[PET-OMAD-S (machine-learned potential)] gold tin antimonide (AuSn2Sb) in R3m: incompressibility = 61 GPa
[DFT-PBEsol] cobalt distannide in I4/mcm: ab-plane electron-phonon resistivity at 300 K = 10.77 μΩ cm, phonon-limited resistivity along the c axis at 300 K = 23.39 μΩ cm, λep = 0.243, mean free path of electrons at 300 K = 11.63 nm
[DFT-PBEsol] Ba3Ca intermetallic in Fm-3m (remark: doubtful): average Fermi velocity = 2.094 10⁵ m/s
[mBEEF] Ti3Rh2NiGaAl2 in Amm2: theoretical Eg = 0.00 eV
[DFT-PBEsol] CsCl-type ScRu: average volume per atom = 15.9 Å³ per atom [expt.: volume 16.43 Å³/atom (diffraction)]
[r2SCAN+D3(BJ)] HfSSe in P3m1, at 2 GPa: (V − V0)/V0 = -5.187 %
[DFT-HSE06] α-titanium, +2% [0001] uniaxial strain, lateral dimensions fixed: D(E) averaged from about 0.2 eV below to about 0.2 eV above EF = 0.579 states/eV per atom, average Fermi velocity = 4.116 10⁵ m/s, elastic strain energy = 5.305 meV/atom, tension-positive uniaxial stress = 4.884 GPa
[DFT (LDA)] Zr2Ta2SiGe in Imma, (001)-plane biaxial strain: +2%: D(E) averaged from about 0.4 eV below to about 0.4 eV above EF = 0.484 states/eV per atom